DFT results

At the DFT (PBEsol) level, In2Ga2P3As (Pm) shows an atomic volume of 23 A^3/atom.

At the r2SCAN meta-GGA level, orthorhombic Nb1 O7 Sc1 Ti2 (Cmcm) (at the lattice parameters of Lu₂ScNbO₇) shows an electronic DOS in a window of about ±0.4 eV centered on the Fermi energy of 0.237 states/eV per atom, a spin polarisation in the vicinity of the Fermi level of 76.37 % and a max. atomic spin moment ms of 0.824 μB.

According to PBEsol+DMFT, cubic K3 Mo1 S4 (I-43m) has a maximum long-time d-shell magnetic moment in the paramagnetic phase of 0.767 μB, a maximum instantaneous local moment of a d shell of 1.844 μB and a ratio of the quasiparticle effective mass to the band mass of 1.557.

According to HSE06 hybrid DFT, SrAuAs (P-6m2) (+2.4% biaxial strain in the (0001) plane) has a calculated electronic band gap of 0.0 eV.

At the DFT (PBEsol) level, Rh3Cd2In (P4/mmm) shows a minimum optical phonon frequency ω_min at the Γ point (imaginary modes negative) of 97.01 cm-1.

At the HSE06 hybrid DFT level, tetragonal C4 N4 Ni1 Zn1 (P4₂/mcm) shows a lattice parameter a of 5.322 Å, a c-axis lattice parameter of 12.94 Å, a D_calc of 2.068 g/cm3, a ⟨dNN⟩ of 1.307 Å, a minimum first-shell coordination distance d_min of Ni of 1.846 Å and a maximum first-shell bond length around nickel of 1.846 Å. Experimentally, it has a = 5.263, c = 12.987 Å (single crystal, 300 K, single-crystal X-ray diffraction).

According to r2SCAN meta-GGA, tetragonal Co1 Fe1 Ga1 V1 (P4₂22) (remark: doubtful: the cells may be in different spin or electronic states, so their differences needn't come from the stated change) has an atomic volume of 12 A^3/atom.

At the DFT-LDA level, rhombohedral ordered Ba₀.₅Sr₀.₅S₀.₅Te₀.₅ (R3m) shows an atomic volume of 33 A^3/atom.